{"formula": "Ga₂InN₃", "sg": "Cc", "xc": "r²SCAN", "slope of E_g versus pressure [meV/GPa]": 28.5, "theoretical volume deformation potential of the band gap a_V [eV]": -4.98, "theoretical V(∂E_g^dir/∂V) [eV]": -4.98, "bulk modulus B [GPa]": 175}
{"formula": "Sn2As2Te5", "sg": "P-3m1", "xc": "r2SCAN+rVV10", "slope of E_g versus pressure [meV/GPa]": -95.7, "theoretical volume deformation potential of the band gap a_V [eV]": 3.57, "bulk modulus B [GPa]": 37.3}
{"formula": "FeZnBi₂O₆", "sg": "R3", "xc": "r2SCAN+U", "slope of E_g versus pressure [meV/GPa]": -8.0, "theoretical volume deformation potential of the band gap a_V [eV]": 0.89, "theoretical V(∂E_g^dir/∂V) [eV]": 1.10, "d ln M/d ln V": 0.10, "bulk modulus B [GPa]": 112}
{"formula": "Ba3Al(BO3)3", "sg": "R-3", "xc": "r²SCAN", "slope of E_g versus pressure [meV/GPa]": 76.2, "theoretical volume deformation potential of the band gap a_V [eV]": -7.30, "theoretical V(∂E_g^dir/∂V) [eV]": -7.29, "bulk modulus B [GPa]": 95.8}
{"formula": "Na₃B₆O₁₀Br", "sg": "Pnma", "xc": "r²SCAN", "slope of E_g versus pressure [meV/GPa]": 62.5, "theoretical volume deformation potential of the band gap a_V [eV]": -2.65, "theoretical V(∂E_g^dir/∂V) [eV]": -2.65, "bulk modulus B [GPa]": 42.4}
{"formula": "ZrInAgS₄", "sg": "Imma", "xc": "r²SCAN", "slope of E_g versus pressure [meV/GPa]": -17.2, "theoretical volume deformation potential of the band gap a_V [eV]": 1.23, "theoretical V(∂E_g^dir/∂V) [eV]": 1.23, "bulk modulus B [GPa]": 71.8}
{"formula": "C₁₁H₁₁FO₂", "sg": "P2₁", "xc": "r2SCAN+rVV10", "slope of E_g versus pressure [meV/GPa]": -76.3, "theoretical volume deformation potential of the band gap a_V [eV]": 0.95, "theoretical V(∂E_g^dir/∂V) [eV]": 0.46, "bulk modulus B [GPa]": 12.5}
{"formula": "MnZn₄Se₅", "sg": "I4̄", "xc": "r2SCAN+rVV10", "slope of E_g versus pressure [meV/GPa]": 58.3, "theoretical volume deformation potential of the band gap a_V [eV]": -3.80, "theoretical V(∂E_g^dir/∂V) [eV]": -3.80, "d ln M/d ln V": 0.07, "bulk modulus B [GPa]": 65.2}
{"formula": "SrGeO₃", "sg": "P1̄", "xc": "r²SCAN", "slope of E_g versus pressure [meV/GPa]": 33.1, "theoretical volume deformation potential of the band gap a_V [eV]": -2.37, "theoretical V(∂E_g^dir/∂V) [eV]": -2.37, "bulk modulus B [GPa]": 71.5, "observed": "SrGeO3 (Pm-3m): bulk modulus 194 GPa (powder X-ray diffraction in a diamond anvil cell)"}
{"formula": "LuGdO₃", "sg": "Pnma", "xc": "r²SCAN", "slope of E_g versus pressure [meV/GPa]": 4.9, "theoretical volume deformation potential of the band gap a_V [eV]": -0.76, "d ln M/d ln V": 0.02, "bulk modulus B [GPa]": 157}
{"formula": "NiSr₂SbO₆", "sg": "I4/m", "xc": "r2SCAN+U", "slope of E_g versus pressure [meV/GPa]": -17.6, "theoretical volume deformation potential of the band gap a_V [eV]": 2.48, "theoretical V(∂E_g^dir/∂V) [eV]": -2.53, "d ln M/d ln V": 2.23, "bulk modulus B [GPa]": 141}
{"formula": "CrSrO₄", "sg": "I4₁/amd", "xc": "r²SCAN", "slope of E_g versus pressure [meV/GPa]": -7.1, "theoretical volume deformation potential of the band gap a_V [eV]": 0.46, "theoretical V(∂E_g^dir/∂V) [eV]": 0.46, "bulk modulus B [GPa]": 65.4, "observed": "CrSrO4 (P21/c): pressure slope of the gap 17 meV/GPa (give or take 5, of the indirect edge, by optical absorption, on a single crystal)"}
{"formula": "Cu(HSeO₃)₂·2H₂O", "sg": "P2₁/c", "xc": "r2SCAN+rVV10", "slope of E_g versus pressure [meV/GPa]": -9.8, "theoretical volume deformation potential of the band gap a_V [eV]": 0.31, "theoretical V(∂E_g^dir/∂V) [eV]": 0.60, "d ln M/d ln V": -0.05, "bulk modulus B [GPa]": 31.4}
{"formula": "RuLi₃O₄", "sg": "P2/c", "xc": "r²SCAN", "slope of E_g versus pressure [meV/GPa]": -10.6, "theoretical volume deformation potential of the band gap a_V [eV]": 1.04, "theoretical V(∂E_g^dir/∂V) [eV]": 1.14, "d ln M/d ln V": 0.00, "bulk modulus B [GPa]": 98.9}
{"formula": "Ba3La2(CO3)5F2", "sg": "C2/m", "xc": "r²SCAN", "slope of E_g versus pressure [meV/GPa]": 53.2, "theoretical volume deformation potential of the band gap a_V [eV]": -3.81, "theoretical V(∂E_g^dir/∂V) [eV]": -3.96, "bulk modulus B [GPa]": 71.6}
{"formula": "GaBa₂LiS₄", "sg": "P2₁/m", "xc": "r2SCAN+rVV10", "slope of E_g versus pressure [meV/GPa]": -64.0, "theoretical volume deformation potential of the band gap a_V [eV]": 3.00, "theoretical V(∂E_g^dir/∂V) [eV]": 4.06, "bulk modulus B [GPa]": 46.9}
{"formula": "LiAsO₃", "sg": "C2/c", "xc": "r²SCAN", "slope of E_g versus pressure [meV/GPa]": 21.7, "theoretical volume deformation potential of the band gap a_V [eV]": -1.03, "bulk modulus B [GPa]": 47.4}
{"formula": "VNbBa₂O₆", "sg": "I4/mmm", "xc": "r2SCAN+U", "slope of E_g versus pressure [meV/GPa]": -23.5, "theoretical volume deformation potential of the band gap a_V [eV]": 3.87, "theoretical V(∂E_g^dir/∂V) [eV]": 3.26, "d ln M/d ln V": 0.45, "bulk modulus B [GPa]": 165}
{"formula": "TiMnBi₂O₆", "sg": "R3", "xc": "r2SCAN+U", "slope of E_g versus pressure [meV/GPa]": -43.1, "theoretical volume deformation potential of the band gap a_V [eV]": 3.75, "theoretical V(∂E_g^dir/∂V) [eV]": 4.46, "d ln M/d ln V": 0.06, "bulk modulus B [GPa]": 86.9}
{"formula": "VAg₂O₃F", "sg": "P2₁/c", "xc": "r²SCAN", "slope of E_g versus pressure [meV/GPa]": -14.7, "theoretical volume deformation potential of the band gap a_V [eV]": 1.08, "theoretical V(∂E_g^dir/∂V) [eV]": 1.15, "bulk modulus B [GPa]": 73.6}
{"formula": "Rb2SeOF4", "sg": "Cmcm", "xc": "r²SCAN", "slope of E_g versus pressure [meV/GPa]": 44.6, "theoretical volume deformation potential of the band gap a_V [eV]": -1.12, "theoretical V(∂E_g^dir/∂V) [eV]": -1.06, "bulk modulus B [GPa]": 25.0}
{"formula": "Sc₂Ag₂Sr₃O₅S₂", "sg": "I4/mmm", "xc": "r²SCAN", "slope of E_g versus pressure [meV/GPa]": 31.8, "theoretical volume deformation potential of the band gap a_V [eV]": -2.84, "theoretical V(∂E_g^dir/∂V) [eV]": -2.84, "bulk modulus B [GPa]": 89.3}
{"formula": "Bi3SbS6", "sg": "Cmc21", "xc": "r2SCAN+rVV10", "slope of E_g versus pressure [meV/GPa]": -123, "theoretical volume deformation potential of the band gap a_V [eV]": 4.30, "theoretical V(∂E_g^dir/∂V) [eV]": 3.52, "bulk modulus B [GPa]": 34.9}
{"formula": "La2CoMnO6", "sg": "C2/m", "xc": "r2SCAN+U", "slope of E_g versus pressure [meV/GPa]": 5.7, "theoretical volume deformation potential of the band gap a_V [eV]": -0.99, "theoretical V(∂E_g^dir/∂V) [eV]": -1.33, "d ln M/d ln V": 0.21, "bulk modulus B [GPa]": 173}
{"formula": "cuspidine-type Sr₄Si₂O₇F₂", "xc": "r²SCAN", "slope of E_g versus pressure [meV/GPa]": 60.6, "theoretical volume deformation potential of the band gap a_V [eV]": -4.74, "bulk modulus B [GPa]": 78.3}
{"formula": "SrAgSeF", "sg": "P4/nmm", "xc": "r²SCAN", "slope of E_g versus pressure [meV/GPa]": 44.3, "theoretical volume deformation potential of the band gap a_V [eV]": -2.58, "theoretical V(∂E_g^dir/∂V) [eV]": -2.58, "bulk modulus B [GPa]": 58.2}
{"formula": "Li4P2S6", "sg": "P-3m1", "xc": "r²SCAN", "slope of E_g versus pressure [meV/GPa]": -5.9, "theoretical volume deformation potential of the band gap a_V [eV]": 0.21, "theoretical V(∂E_g^dir/∂V) [eV]": -0.06, "bulk modulus B [GPa]": 36.6}
{"formula": "MgCa₂BaSi₂O₈", "sg": "P3̄", "xc": "r²SCAN", "slope of E_g versus pressure [meV/GPa]": 64.1, "theoretical volume deformation potential of the band gap a_V [eV]": -7.33, "theoretical V(∂E_g^dir/∂V) [eV]": -7.39, "bulk modulus B [GPa]": 114}
{"formula": "SnZrO₃", "sg": "R3̄", "xc": "r2SCAN+rVV10", "slope of E_g versus pressure [meV/GPa]": -142, "theoretical volume deformation potential of the band gap a_V [eV]": 3.30, "theoretical V(∂E_g^dir/∂V) [eV]": 3.38, "bulk modulus B [GPa]": 23.2}
{"formula": "Dy2SnS5", "sg": "Pbam", "xc": "r²SCAN", "remark": "4f levels left out", "slope of E_g versus pressure [meV/GPa]": 10.8, "theoretical volume deformation potential of the band gap a_V [eV]": -0.92, "theoretical V(∂E_g^dir/∂V) [eV]": -1.21, "bulk modulus B [GPa]": 85.0}
{"formula": "Cr₂Cs₃I₉", "sg": "P6₃/mmc", "xc": "r2SCAN+U+rVV10", "slope of E_g versus pressure [meV/GPa]": -82.2, "theoretical volume deformation potential of the band gap a_V [eV]": 1.13, "theoretical V(∂E_g^dir/∂V) [eV]": 0.98, "d ln M/d ln V": 0.14, "bulk modulus B [GPa]": 13.7}
{"formula": "In₂BaO₄", "sg": "P2₁/c", "xc": "r²SCAN", "slope of E_g versus pressure [meV/GPa]": 26.6, "theoretical volume deformation potential of the band gap a_V [eV]": -3.31, "theoretical V(∂E_g^dir/∂V) [eV]": -3.31, "bulk modulus B [GPa]": 124}